Within rev-vdW-DF2, CdPTe3 (R-3, no. 148) (+5.4% shear strain between [1-100] and [11-20]) is found to have a mean NN distance of 2.535 Å, a minimum first-shell distance around Te of 2.474 Å and a maximum distance from Te to its first-shell neighbors of 2.499 Å.
Hg2SSe (P3m1, no. 156) was studied in Stillinger-Weber (force field), where its G_Hill equals 21.30 GPa, its Young's modulus (Voigt–Reuss–Hill average) equals 57.09 GPa, its elastic constant C11 equals 89.76 GPa, its elastic constant C12 equals 46.86 GPa, its elastic constant C13 equals 42.13 GPa and its elastic constant C33 equals 93.57 GPa.
Hg3P2 (mercury phosphide) (Pn-3m, no. 224) was studied in PBE+D3, where its DOS near E_F (about ±0.2 eV) equals 0.387 states/eV per atom.
A 2D sheet of InBi2SbTe6 was studied in PBE+D4, where its calculated E_gap equals 0.52 eV.
Within MEAM (force field), Mn2Fe3 intermetallic (Fmmm, no. 69) is found to have an incompressibility of 159 GPa. When Mn2Fe3 (alloy, Fm-3m) is measured, the bulk modulus is 123 GPa (293 K, ultrasonic pulse-echo overlap).
Within RPBE, Hf2ZrS6 (hafnium zirconium sulfide) (P-3m1, no. 164) is found to have a calculated E_gap of 0.00 eV.
3C-SiC (F-43m) (+1.5% uniaxial strain along [110]) was studied in Vashishta (force field) (remark: without LO-TO splitting), where its highest-frequency Γ mode without LO–TO splitting equals 889 cm^-1. As measured, unstrained SiC (3C (zinc blende), F-43m) has a highest zone-centre phonon of 797.5 cm⁻¹ (292 K, FTIR reflectance).
VGe3 (vanadium germanide) (Pm-3n, no. 223) (+1.5% uniaxial strain along [111], other dimensions held) was studied in PBEsol, where its DOS near E_F (about ±0.2 eV) equals 0.558 states/eV per atom, its largest local spin magnetic moment μ_spin equals 1.332 Bohr magnetons, its strain energy equals 1.004 meV/atom and its stress along the uniaxial loading direction (positive for tension) equals 1.482 GPa.